Calculated properties

Formula & Space group & System & Functional & Remark & Result & experimental value \\
\hline
HfTiMoNi & - & slab cut parallel to the (110) plane, ca. 9 Å thick, outermost nickel exchanged for iron & DFT (PBEsol) & - & work function 4.5 eV & - \\
La$_{2}$AgBi & P4/mmm, #123 & neutral silver-on-lanthanum antisite defect, supercell of 32 atoms & r2SCAN meta-GGA & - & density of states within about 0.4 eV of the Fermi level 0.764 states/eV per atom & - \\
Zr3TaS8 & R-3m & sheet, 3 layers & HSE06+D3(BJ) & - & calculated band gap 0.0 eV & - \\
Sr$_{2}$CuO$_{2}$ClI(100) & I4mm, #107 & thickness t = 9.9 Å & HISS & - & work function 4.8 eV & - \\
SrZrO$_{3}$ & Pnma, #62 & - & r2SCAN meta-GGA & - & lattice constant a 5.839 Å; lattice constant b 8.209 Å; lattice constant c 5.794 Å & a = 4.088 Å (on the paper's own axes) \\
Sc$_{8}$Te & P$\bar{6}$2m, #189 & - & HSE03 & - & calculated band gap 0.0 eV & - \\
ordered Cd$_{0.6}$Hg$_{0.4}$Te(100) & Imm2, #44 & thickness t = 4.6 Å & HSE06 hybrid DFT & - & calculated smallest direct gap 2.380 eV & - \\
ordered Mg$_{0.2}$Zn$_{0.8}$S$_{0.8}$Te$_{0.2}$ & R3m, #160 & - & PBEsol+D3(BJ) & - & electron effective mass 0.16 m_e & - \\
ordered Rb$_{0.5}$K$_{0.5}$ZnP(11$\bar{2}$0) & P$\bar{3}$m1, #164 & thickness t = 4.0 Å & HSE12 & - & ionization potential 3.6 eV & - \\
Cu$_{2}$AgAl$_{3}$ & P4/mmm, #123 & - & r2SCAN meta-GGA & - & density of states within about 0.4 eV of the Fermi level 0.290 states/eV per atom & - \\
ZrNbNiP & P2$_{1}$/m, #11 & - & HSE06 hybrid DFT & - & density of states within about 0.4 eV of the Fermi level 0.545 states/eV per atom & - \\
Hf$_{2}$Mo$_{4}$CN$_{5}$ & C2, #5 & neutral molybdenum-on-hafnium antisite defect, supercell of 36 atoms & r2SCAN+SOC & - & density of states within about 0.4 eV of the Fermi level 0.345 states/eV per atom & - \\
Ca$_{2}$BiSbO$_{6}$ & R$\bar{3}$, #148 & arsenic at the antimony position, 1 in every 4 substituted & optB88-vdW & doubtful: it includes the strain energy of another functional's geometry & substitution energy 1.3 eV & - \\
Nb3S4 & P63/m & B substituting for S (6-fold site), 1 in 16 & r2SCAN meta-GGA & - & lattice constant a 9.561 Å; lattice constant c 3.406 Å; mean distance from the doped site to its 6 nearest neighbours 2.388 Å; change in volume per atom -1.120 % & - \\
m-LaVO$_{4}$ & - & titanium at the lanthanum position, 1 in every 4 substituted & PBEsol+DMFT & - & largest lasting moment of a d shell in the paramagnet 0.921 μB; largest instantaneous moment of a d shell 1.626 μB & - \\
Pd4Ag & Immm & (001) surface, 20.8 Å film & r2SCAN meta-GGA & - & surface energy 1.8 J/m2 & - \\
BaVS$_{3}$ & - & slab cut parallel to the (110) plane, ~11 Å thick & r2SCAN meta-GGA & doubtful & work function 3.6 eV & - \\
Cu$_{2}$GeTe$_{3}$ & Cc, #9 & gallium at the germanium position, 1 in every 6 substituted & HSE06 hybrid DFT & - & substitution energy -0.8 eV & - \\
Mg$_{3}$RhZn$_{8}$ & Cm, #8 & neutral zinc vacancy (site 3 of 4), 36 atoms per supercell, pure elements as reference & HSE06 hybrid DFT & doubtful: it includes the strain energy of another functional's geometry & formation energy 0.1 eV & - \\
Ba5SrO6 & C2/m & - & HSE06 hybrid DFT & - & mean distance from O to its 6 nearest neighbours 2.736 Å & - \\
Hf$_{2}$VPd$_{9}$ & P4/mmm, #123 & - & HISS & - & density of states within about 0.4 eV of the Fermi level 0.126 states/eV per atom; spin polarisation near the Fermi level 5.04 %; largest spin moment on one atom 2.002 μB & - \\
VPt$_{3}$Se$_{5}$Te$_{3}$ & P3m1, #156 & antimony at the tellurium position (site 2 of 3), 1 in every 9 substituted & PBEsol+DMFT & - & largest lasting moment of a d shell in the paramagnet 1.943 μB; largest instantaneous moment of a d shell 2.462 μB & - \\
stannite Cu$_{2}$CdSnSe$_{4}$ & - & titanium at the copper position, 1 in every 10 substituted & HSE06 hybrid DFT & doubtful: the moment doesn't fit the electron count, so bands are partly filled on this k-mesh & calculated widest gap near the Fermi level 0.414 eV; calculated gap between filled and empty levels 0.000 eV; net spin moment of the cell 1.75 μB; largest spin moment on one atom 1.553 μB & undoped Cu2CdSnSe4 (I-42m): band gap 0.96 eV \\
MoPt$_{5}$(010) & Cmmm, #65 & thickness t = 17.7 Å & DFT (PBEsol) & - & work function 5.3 eV & - \\
SrIrIn$_{4}$ & Pmma, #51 & lead at the indium position (next to 2 Ir), 1 in every 16 substituted & r2SCAN meta-GGA & - & substitution energy 0.8 eV & - \\
TiTa2Ru4Al & R-3m & - & rMS-RPBEl & doubtful: it includes the strain energy of another functional's geometry & formation energy -0.7 eV/atom & - \\
LaFe3Ge2 & P63/mmc & neutral La-on-Fe antisite (7-fold site), 36-atom cell & PBEsol+DMFT & - & largest lasting moment of a d shell in the paramagnet 2.491 μB; largest instantaneous moment of a d shell 2.717 μB & - \\
cubic Laves phase ScIr$_{2}$ & - & yttrium at the scandium position, 1 in every 8 substituted & MS2 & - & density of states within about 0.4 eV of the Fermi level 0.786 states/eV per atom & - \\
In3AlSb4 & Cm & Ge substituting for Sb (site 6 of 8), 1 in 16 & r2SCAN meta-GGA & - & lattice constant a 29.90 Å; lattice constant b 4.524 Å; lattice constant c 7.883 Å; mean distance from the doped site to its 4 nearest neighbours 2.609 Å; change in volume per atom -1.339 % & - \\
ZrW$_{2}$MoS$_{8}$ & Pmm2, #25 & - & rev-vdW-DF2 & - & formation energy -1.0 eV/atom & - \\
Pt$_{2}$AgZn$_{2}$ & P4/mbm, #127 & - & rev-vdW-DF2 & doubtful: it includes the strain energy of another functional's geometry & formation energy -0.3 eV/atom & - \\
TiNi$_{3}$Si$_{4}$ & Pmc2$_{1}$, #26 & neutral nickel vacancy (12-fold site), supercell of 32 atoms & vdW-DF-cx & - & density of states within about 0.4 eV of the Fermi level 0.448 states/eV per atom & - \\